Calculated properties

Within r²SCAN, TiCdSeO6 (No. 149) is found to have a V/N of 11.5 Å³/atom.
GaAlSe5 (No. 82) (at 1.5 GPa) was studied in PET-OMAD-S (machine-learned potential), where its V/N equals 22.5 Å³/atom.
NaCsO (No. 129) was studied in LDA (remark: doubtful: it relaxed to a cell whose proportions differ from the given one's by over 8%), where its V/N equals 19.2 Å³/atom.
Within HISS, CoIr (No. 70) is found to have a V/N of 13.4 Å³/atom.
Fe3Ti2S4 (No. 8) was studied in PET-OMat-S (machine-learned potential), where its V/N equals 15.2 Å³/atom.
Within spline MEAM (force field), omega-titanium (+1.2% uniaxial strain along [1-100]) is found to have a V/N of 17.3 Å³/atom. Experimentally, unstrained Ti (P63/mmc) has a volume of 17.66 Å³/atom (diffraction).
Li2GeMoN4 (No. 82) was studied in GGA-PBEsol, where its V/N equals 11.8 Å³/atom.
Zn2STe (P3m1) was studied in Stillinger-Weber (force field), where its V/N equals 24.1 Å³/atom.
HfZrCu2 (P4mm) was studied in LDA, where its V/N equals 15.8 Å³/atom.
PdO2F (C2221) was studied in MS-PBEl, where its V/N equals 12.0 Å³/atom.
CdPb3SSe3 (No. 44) (+1% biaxial strain in the (001) plane) was studied in rVV10, where its V/N equals 28.6 Å³/atom.
HRhS2 (No. 31) (+2% biaxial strain in the (010) plane) was studied in HSE06+D3, where its V/N equals 16.1 Å³/atom.
BiLa3Sc4O12 (No. 1) (-2% biaxial strain in the (001) plane) was studied in GGA-PBEsol, where its V/N equals 12.9 Å³/atom.
Within GGA-PBEsol, AlZnNi3Ca (No. 10) (-1.5% uniaxial strain along [100]) is found to have a V/N of 14.4 Å³/atom.
Within GGA-PBEsol, In2Ni3Ge (No. 191) (-0.8% biaxial strain in the (11-20) plane) is found to have a V/N of 15.7 Å³/atom.
Within GGA-PBEsol, Mo2RuNb (No. 123) is found to have a V/N of 15.3 Å³/atom.